DFT results

rhombohedral B6N5P in R32, at 1 GPa; rev-vdW-DF2; lattice parameter a 4.568 Å; lattice constant c 19.90 Å; crystallographic density D_x 2.298 g/cc; ⟨d_NN⟩ 1.500 Å; shortest B nearest-neighbour distance 1.423 Å; maximum first-shell bond length around boron 1.524 Å
tetragonal BaYCu2O5 in P4/mmm, -2.25% biaxial strain in the (001) plane; r²SCAN; lattice parameter a 3.775 Å; lattice constant c 7.619 Å; crystallographic density D_x 6.627 g/cc; ⟨d_NN⟩ 2.065 Å; shortest Cu nearest-neighbour distance 1.920 Å; maximum first-shell bond length around copper 2.034 Å
orthorhombic Mo5Cr2 in Fmmm, +1% biaxial strain in the (001) plane; PBEsol; lattice parameter a 3.103 Å; b lattice parameter 4.394 Å; lattice constant c 29.59 Å; crystallographic density D_x 9.611 g/cc; ⟨d_NN⟩ 2.588 Å; shortest Cr nearest-neighbour distance 2.545 Å
monoclinic ZrGeSiO6 in P2, at 10 GPa; PBE; lattice parameter a 5.081 Å; b lattice parameter 6.181 Å; lattice constant c 5.456 Å; crystallographic density D_x 3.190 g/cc; ⟨d_NN⟩ 1.676 Å; shortest Ge nearest-neighbour distance 1.714 Å
rhombohedral Ga2Al2SbAs3 in R3m, +1.5% biaxial strain in the (11-20) plane; PBEsol; lattice parameter a 8.266 Å; lattice constant c 20.36 Å; crystallographic density D_x 4.518 g/cc; ⟨d_NN⟩ 2.503 Å; shortest Ga nearest-neighbour distance 2.489 Å; maximum first-shell bond length around gallium 2.616 Å
IrRh2 in P-3m1, -0.8% biaxial strain in the (0001) plane; PBE; lattice parameter a 2.697 Å; lattice constant c 6.700 Å; crystallographic density D_x 15.66 g/cc; ⟨d_NN⟩ 2.697 Å; shortest Ir nearest-neighbour distance 2.697 Å; maximum first-shell bond length around iridium 2.716 Å
ZrPtP2Cl2 in P2/m; r²SCAN; lattice parameter a 5.981 Å; b lattice parameter 3.904 Å; lattice constant c 6.095 Å; crystallographic density D_x 5.575 g/cc; ⟨d_NN⟩ 2.384 Å; conventional-cell β 118.7 degrees
tetragonal ordered Zr0.5Ti0.5O2 in I-4m2, -3% uniaxial strain along [001]; PBE; lattice parameter a 3.956 Å; lattice constant c 9.955 Å; crystallographic density D_x 4.328 g/cc; ⟨d_NN⟩ 1.991 Å; shortest Ti nearest-neighbour distance 1.962 Å; maximum first-shell bond length around titanium 2.005 Å; vs measured: unstrained Zr0.5Ti0.5O2 (orthorhombic, Pbcn): density = 5.15 g/cm³ (theoretical density from unit cell)
trigonal CuZnS2 in P3m1, +3% biaxial strain in the (0001) plane; PBEsol; lattice parameter a 3.778 Å; lattice constant c 6.045 Å; crystallographic density D_x 4.290 g/cc; ⟨d_NN⟩ 2.288 Å; shortest Zn nearest-neighbour distance 2.320 Å; maximum first-shell bond length around zinc 2.323 Å
Al2PBi in R3m, +0.75% biaxial strain in the (11-20) plane; PBE; lattice parameter a 4.217 Å; lattice constant c 20.94 Å; crystallographic density D_x 4.568 g/cc; ⟨d_NN⟩ 2.497 Å; shortest P nearest-neighbour distance 2.398 Å; maximum first-shell bond length around phosphorus 2.530 Å
cubic tin(IV) oxide in Fd-3m; PBEsol; lattice parameter a 8.840 Å; crystallographic density D_x 2.898 g/cc; ⟨d_NN⟩ 1.914 Å; vs measured: SnO2 (P42/mnm): density = 7 g/cm³ (288 to 298 K)
tetragonal copper monoxide in P42/mmc, +0.8% biaxial strain in the (001) plane; r²SCAN; lattice parameter a 2.922 Å; lattice constant c 5.106 Å; crystallographic density D_x 6.061 g/cc; ⟨d_NN⟩ 1.940 Å; shortest O nearest-neighbour distance 1.940 Å; maximum first-shell bond length around oxygen 1.940 Å; vs measured: unstrained CuO (C2/c): density = 6.45 g/cm³ (298 K)
monoclinic Y2CrMnO6 in P21/c; PBE+U; lattice parameter a 7.608 Å; b lattice parameter 5.313 Å; lattice constant c 5.702 Å; conventional-cell β 90.40 degrees
monoclinic Fe5B3O9F in Cm; PBE+U; lattice parameter a 7.802 Å; b lattice parameter 15.57 Å; lattice constant c 3.208 Å; conventional-cell β 100.2 degrees
FeOCl, sheet; PBEsol (remark: not the ground state); lattice parameter a 3.225 Å; b lattice parameter 3.714 Å; ⟨d_NN⟩ 2.035 Å; thickness excluding van der Waals radii 5.098 Å
trigonal Bi5AsSe3Te3 in P3m1; PBE+D3(BJ); lattice parameter a 4.242 Å; lattice constant c 22.93 Å; crystallographic density D_x 8.082 g/cc; ⟨d_NN⟩ 2.964 Å
hexagonal Ta2Nb2VMoN6 in P-6; r²SCAN; lattice parameter a 5.156 Å; lattice constant c 5.729 Å; crystallographic density D_x 9.803 g/cc; ⟨d_NN⟩ 2.058 Å
tetragonal La2RuAlO6 in P4/mmm, at 8 GPa; PBEsol; lattice parameter a 3.809 Å; lattice constant c 7.600 Å; crystallographic density D_x 7.557 g/cc; ⟨d_NN⟩ 2.033 Å; shortest Ru nearest-neighbour distance 1.905 Å; maximum first-shell bond length around ruthenium 1.982 Å
monoclinic SnSi2O6 in C2; PBE; lattice parameter a 9.362 Å; b lattice parameter 4.962 Å; lattice constant c 5.760 Å; crystallographic density D_x 3.362 g/cc; ⟨d_NN⟩ 1.668 Å; conventional-cell β 90.73 degrees
Ca2NiO3F in P4/nmm; PBE+U; lattice parameter a 3.725 Å; lattice constant c 12.48 Å
cubic Ta4GaTe4Se4 in F-43m; r²SCAN; lattice parameter a 10.96 Å; crystallographic density D_x 8.162 g/cc; ⟨d_NN⟩ 2.560 Å; vs measured: a = 10.842 Å (295 K, diffraction)
Hf2CN in R-3m, +3% uniaxial strain along [0001]; LDA; lattice parameter a 3.180 Å; lattice constant c 16.15 Å; crystallographic density D_x 13.49 g/cc; ⟨d_NN⟩ 2.270 Å; shortest C nearest-neighbour distance 2.263 Å; maximum first-shell bond length around carbon 2.263 Å
α-trisilicon tetranitride, +0.5% biaxial strain in the (0001) plane; PBE; lattice parameter a 7.850 Å; lattice constant c 5.646 Å; crystallographic density D_x 3.092 g/cc; ⟨d_NN⟩ 1.743 Å; shortest N nearest-neighbour distance 1.736 Å; maximum first-shell bond length around nitrogen 1.764 Å; vs measured: unstrained Si3N4 (α hexagonal, P31c): density = 3.18 g/cm³ (theoretical density); unstrained Si3N4 (α, P31c): a = 7.748, c = 5.617 Å (polycrystal, X-ray diffraction)
trigonal ordered Cd0.5Hg0.5Se in P3m1; PBEsol; lattice parameter a 4.329 Å; lattice constant c 7.062 Å; crystallographic density D_x 6.822 g/cc; ⟨d_NN⟩ 2.647 Å; shortest Se nearest-neighbour distance 2.641 Å; maximum first-shell bond length around selenium 2.663 Å
tetragonal Sr2Ti2O5Te in I422, at 2 GPa; PBEsol; lattice parameter a 5.636 Å; lattice constant c 9.171 Å; crystallographic density D_x 5.456 g/cc; ⟨d_NN⟩ 2.232 Å; mean distance between the titanium site and the 5 closest atoms 2.017 Å
cubic ordered Mg0.75Cd0.25S in P-43m; PBEsol; lattice parameter a 5.692 Å; crystallographic density D_x 2.823 g/cc; ⟨d_NN⟩ 2.455 Å; shortest Mg nearest-neighbour distance 2.446 Å; maximum first-shell bond length around magnesium 2.446 Å
orthorhombic In2GaP2As in Imm2; LDA; lattice parameter a 4.072 Å; b lattice parameter 12.17 Å; lattice constant c 5.765 Å; crystallographic density D_x 5.071 g/cc; ⟨d_NN⟩ 2.417 Å
orthorhombic CoCuGe2 in Pmn21, +1% biaxial strain in the (100) plane; PBEsol; lattice parameter a 3.430 Å; b lattice parameter 5.390 Å; lattice constant c 5.866 Å; crystallographic density D_x 8.200 g/cc; ⟨d_NN⟩ 2.347 Å; shortest Ge nearest-neighbour distance 2.330 Å
Fe3CoNi2 in C2/m, +1% uniaxial strain along [001]; PBE; lattice parameter a 7.855 Å; b lattice parameter 3.584 Å; lattice constant c 5.054 Å; crystallographic density D_x 8.385 g/cc; ⟨d_NN⟩ 2.500 Å; shortest Ni nearest-neighbour distance 2.499 Å
2H delafossite copper aluminum dioxide; PBEsol; lattice parameter a 2.851 Å; lattice constant c 11.29 Å; crystallographic density D_x 5.124 g/cc; ⟨d_NN⟩ 1.869 Å; vs measured: a = 2.863, c = 11.314 Å (delafossite, 2H); CuAlO2 (delafossite, R-3m): density = 5.06 g/cm³
tetragonal ordered CdSe0.5Te0.5 in P-4m2; LDA; lattice parameter a 4.409 Å; lattice constant c 6.202 Å; crystallographic density D_x 5.941 g/cc; ⟨d_NN⟩ 2.666 Å; shortest Cd nearest-neighbor distance 2.634 Å
chalcopyrite magnesium silicon diphosphide, +1.5% biaxial strain in the (001) plane; PBE; lattice parameter a 5.833 Å; lattice constant c 10.01 Å; crystallographic density D_x 2.229 g/cc; ⟨d_NN⟩ 2.345 Å; shortest Si nearest-neighbour distance 2.268 Å; maximum first-shell bond length around silicon 2.268 Å; vs measured: unstrained MgSiP2 (chalcopyrite, I-42d): a = 5.718 Å (298 K), density = 2.3 g/cm³ (298 K, X-ray)